Calculated properties

Q: What does r²SCAN give for hexagonal Sr6GaGe (strontium gallium germanide) (P-6)?
A: The calculated density is 3.60 g/cm³, the E_compound − E_competing phases is 42 meV atom⁻¹ and the DOS at EF is 0.41 per eV per atom.

Task: estimate the r2SCAN+rVV10 result for Tl2SnBr2F4 (C2/m).
Answer: ω_max(Γ) without LO-TO splitting 519 cm⁻¹, phonon frequency ω of the strongest Raman-active mode with 120 < ω < 400 cm⁻¹ 175 cm⁻¹, Raman efficiency of the most intense line between 120 and 400 cm⁻¹ 137.8 10⁻⁹ per cm and steradian, total Raman scattering efficiency in the 120–400 cm⁻¹ range (excluding LO modes) 245.2 10⁻⁹ per cm and steradian and integrated intensity of the strongest Raman peak between 120 and 400 cm⁻¹ relative to the whole spectrum 26 %

Task: estimate the r2SCAN+rVV10 result for orthorhombic Sr2Ni5Si3 (strontium nickel silicide) (Ibam).
Answer: volume per atom 15.9 Å³ per atom

Task: estimate the r²SCAN result for tetragonal K3Ba5Cu10Te16 (potassium barium copper telluride) (P4mm) (wavelength: 555, thickness: 200).
Answer: reflectivity difference ΔR between polarisations at λ = 555 nm 14 points

Q: What does r²SCAN give for rhombohedral CaGa2As2 (calcium gallium arsenide) (R-3m)?
A: The volume per atom is 22.9 Å³ per atom.

Task: estimate the r2SCAN+rVV10 result for rhombohedral Al2MgS2Se2 (R-3m) (remark: without LO-TO splitting).
Answer: highest-frequency Γ mode without LO–TO splitting 584 cm⁻¹

Q: What does r²SCAN give for tetragonal LiMg2Ni2Sb2 (lithium magnesium nickel antimonide) (P-4m2)?
A: The ΔHf is -0.44 eV atom⁻¹.

Q: What does r2SCAN+rVV10 give for ZrNF (P21/c)?
A: The calculated density is 5.47 g/cm³, the E_compound − E_competing phases is -89 meV atom⁻¹ and the crystal binding energy relative to isolated atoms is 6.78 eV atom⁻¹.

Task: estimate the r²SCAN result for trigonal Au2C2NTi4 (P-3m1).
Answer: volume per atom 12.5 Å³ per atom

Q: What does r2SCAN+rVV10, from the optical spectrum give for tetragonal Li5Hg2Bi5 intermetallic (I4mm) (wavelength: 1000, thickness: 10)?
A: The free-carrier plasma frequency ωp is 7.12 eV.

Q: What does Boltzmann equation in r2SCAN give for tetragonal BaO2 (temperature: 300)?
A: The mean ratio of phonon line width to phonon frequency at room temperature (DFT-BTE, r2SCAN) is 14.7 %.

Task: estimate the Boltzmann equation in PET-MAD, on a structure that the potential relaxed and DFT didn't result for trigonal HfSSe (P-3m1) (temperature: 300).
Answer: mean LTC at room temperature (phonon Boltzmann equation, machine-learned force field) 7.28 W/m-K, largest principal value of the lattice thermal conductivity tensor at room temperature (machine learning interatomic potential, phonon BTE) 10.74 W/m-K, lattice contribution to the thermal conductivity at room temperature, minimized over direction (Boltzmann equation, ML interatomic potential) 0.35 W/m-K, κph anisotropy ratio (max/min, 300 K, MLFF + BTE) 30.64, average lattice thermal conductivity without isotope scattering at room temperature from the Boltzmann transport equation with a machine-learned interatomic potential 7.35 W/m-K and mean ratio of phonon linewidth to phonon frequency at room temperature from the Boltzmann equation with MLIP force constants 2.8 %

Task: estimate the r²SCAN result for RbIr4Ge3 (P4/mmm).
Answer: volume per atom 20.2 Å³ per atom

Task: estimate the r2SCAN+rVV10 result for triclinic F14H20O7Si17 (P1).
Answer: volume per atom 14.5 Å³ per atom

Q: What does isotropic Eliashberg theory in PBEsol give for hexagonal RaPdCd intermetallic (P-62m)?
A: The isotropic Eliashberg Tc is 0.0 K.

Q: What does HSE give for orthorhombic B2CsNbO6 (Pmn2_1)?
A: The theoretical smallest valence-to-conduction band separation at the same k-point is 5.02 eV.

Q: What does r2SCAN+rVV10, from the Fermi surface give for hexagonal ZrAl3C3 (zirconium aluminum carbide) (P6_3/mmc)?
A: The average plasma frequency is 4.25 eV.

Q: What does HSE give for hexagonal TeZn (P6_3mc)?
A: The theoretical energy band gap is 2.18 eV.
Experiment gives TeZn (P63mc) a band gap of 2.3 eV (nanostructure, micro-photoluminescence of single nanowires at room temperature).

Q: What does r²SCAN give for triclinic F15Hg8O4Sb3 (P-1)?
A: The calculated density is 6.99 g/cm³, the E_compound − E_competing phases is 47 meV atom⁻¹ and the crystal binding energy relative to isolated atoms is 2.87 eV atom⁻¹.

Q: What does r²SCAN give for Heusler DyPd2Sn (remark: 4f moments left out)?
A: The total magnetic moment per atom is 0.00 Bohr magnetons per atom.

Q: What does r2SCAN with independent particles and HSE06's gap, at 1064 nm give for trigonal GaInO6Te (P312) (gap: HSE06, wavelength: 1064, thickness: 500)?
A: The refractive index n at 1064 nm (below the direct band gap) is 1.99 and the birefringence at 1064 nm (if below the direct band gap) is 0.049.

Q: What does HSE give for triclinic Rb6Ca5In4Cl20 (rubidium calcium indium chloride) (P1)?
A: The theoretical energy band gap is 4.29 eV.

Q: What does HSE give for trigonal HgPb2P2 (mercury lead phosphide) (P-3m1)?
A: The theoretical smallest valence-to-conduction band separation at the same k-point is 1.39 eV.

Task: estimate the GGA-PBEsol result for YbNiAl4 (Cmcm).
Answer: electron-phonon resistivity at room temperature along the direction of highest conductivity 6.51 uOhm cm, electrical resistivity anisotropy ratio (max/min) 3.59, phonon-limited electrical resistivity at 77 K from the Ziman formula 1.45 uOhm cm, phonon-limited (1/ρ)(dρ/dT) at room temperature 0.379 % per K, Drude relaxation time at room temperature 30.4 fs and PBEsol plasma energy 3.84 eV

Q: What does r2SCAN+rVV10 give for HP-Bi2O3 (remark: without LO-TO splitting)?
A: The highest-frequency Γ mode without LO–TO splitting is 564 cm⁻¹.

Q: What does GGA-PBEsol give for Mg2Ir3Zn (P63/mmc)?
A: The calculated density is 12.08 g/cm³ and the DOS at EF is 0.79 per eV per atom.

Task: estimate the HSE result for rhombohedral BaGaOSb (R3m).
Answer: theoretical smallest valence-to-conduction band separation at the same k-point 1.36 eV and theoretical band gap with SOC 1.08 eV

Task: estimate the r2SCAN+U, averaged at 300 K result for orthorhombic CrDyO3.
Answer: direction-averaged hole mass 3.74 m0

Q: What does r²SCAN give for tetragonal LaAu2Al2 intermetallic (P4/nmm)?
A: The ΔHf is -0.83 eV atom⁻¹.

Task: estimate the r²SCAN result for gamma-Cl2Pd (P2_1/c).
Answer: high-frequency dielectric constant ε∞ (r2SCAN) 6.00

Task: estimate the GGA-PBEsol result for A15 PtV3.
Answer: ΔHf -0.45 eV atom⁻¹

Task: estimate the PBEsol, Reuss's bound at 300 K result for ErCuP2 (Pnma).
Answer: BR (300 K, PBEsol) 108 GPa